Simulation summary

Crystal & Space group & Case & Functional & Volume per atom [Å³ per atom] & expt. \\
\hline
TaW$_{2}$Mo & No. 71 & 4 GPa & HSE06 hybrid DFT & 15.9 & - \\
YGaAl$_{3}$N$_{5}$ & No. 44 & - & DFT-LDA & 11.7 & - \\
SrIrGe$_{2}$ & No. 166 & (0001)-plane biaxial strain: +0.75% & HSE06 hybrid DFT & 21.3 & - \\
ordered Cd$_{0.5}$Hg$_{0.25}$Zn$_{0.25}$Se$_{0.75}$S$_{0.25}$ & No. 25 & - & r2SCAN+D3(BJ)+SOC & 25.9 & - \\
CaFeOS & No. 4 & - & HISS & 17.9 & CaFeOS (P63mc): volume 17.29 Å³/atom (293 K, diffraction) \\
La$_{2}$AuCu & No. 225 & - & DFT (PBEsol) & 24.6 & - \\
Al$_{2}$PbBr$_{6}$ & No. 146 & - & vdW-DF2 & 36.3 & - \\
Al2AsBi & I-42d & - & PET-MAD-S 1.6 (machine-learned potential) & 27.2 & - \\
CaAuAs & P-6m2 & +3% uniaxial strain along [1-100] & r2SCAN+D3(BJ)-ATM+SOC & 22.5 & - \\
CsAg2I3 & Immm & - & WC & 36.9 & CsAg2I3 (Pnma): volume 39.52 Å³/atom (diffraction) \\
barium bismuthate (BaBiO$_{3}$) & No. 146 & - & DFT (PBEsol) & 17.9 & BaBiO3 (C2/m): volume 16.42 Å³/atom (diffraction) \\
aluminum antimonide (AlSb) & - & -2% uniaxial strain parallel to [111] & r2SCAN meta-GGA & 29.2 & unstrained AlSb (F-43m): volume 28.86 Å³/atom (diffraction) \\
AcScSeO6 & P312 & - & r2SCAN+D3(BJ) & 13.7 & - \\
TaTi$_{5}$Rh$_{2}$ & No. 115 & - & r2SCAN meta-GGA & 15.8 & - \\
Pb$_{2}$ZnSn$_{3}$S$_{6}$ & No. 12 & - & optB88-vdW & 25.6 & - \\
B2 YIr & No. 221 & - & WC & 19.5 & volume 19.65 Å³/atom (diffraction) \\